formula  symmetry  system  functional  computed energy band gap [eV]  expt.
BeSe  P42/mnm  -  QSGW  4.42  BeSe (adamantine, F-43m): band gap 4.3 eV (300 K)
tetragonal RuIr2  I4/mmm  lattice fixed to that of RuPt2  HSE06  0.00  -
cubic NiCuGaAl  F-43m  -  r2SCAN  0.00  -
Sr2TiO4  Pbam  -  PBEsol  2.65  Sr2TiO4 (Ruddlesden-Popper n=1 layered perovskite, tetragonal, I4/mmm): band gap 3.33 eV (powder, UV-Vis diffuse reflectance)
ZrSSe  P3m1  -  HSE06+D3(BJ)  1.33  ZrSSe (P-3m1): band gap 1.46 eV (single crystal, n-type, approximate)
tetragonal Nb2Mn  I4/mcm  -  r2SCAN  0.00  -
trigonal SnZr3STe7  P3m1  under biaxial strain of -1.2% in the (0001) plane  optB88-vdW  0.00  -
monoclinic niobium oxide diiodide (NbOI2)  C2/m  -  DD-RSH-CAM  1.82  NbOI2 (C2): optical gap 1.74 eV (nanostructure, 100 nm, optical absorption)
orthorhombic Li4CuNBrCl  Imm2  under biaxial strain of -1% in the (010) plane  HSE06  2.34  -
chalcopyrite silver aluminum telluride  -  -  HISS+SOC  2.25  band gap 2.3 eV
MgGa2PbN4  I-42m  -  PBEsol  0.54  -
trigonal CaBe2As2  P-3m1  -  TASK  1.50  -
monoclinic VNiSi  C2/m  lattice fixed to that of TaNiSi  HSE06  0.00  -
trigonal HfSnTe4  P3m1  -  vdW-DF3-opt1  0.00  -
Cd3ZnTe4  Pmm2  -  HSE06  1.60  -
cubic ordered Na1.75Li0.25Te  P-43m  -  DSH  3.70  -